Na2RuO4 (P21/c): theory against experiment

Volume. Calculations give 12.58 Å³/atom with DFT-r2SCAN. In the lab it is 12.77 Å³/atom (293 K, diffraction).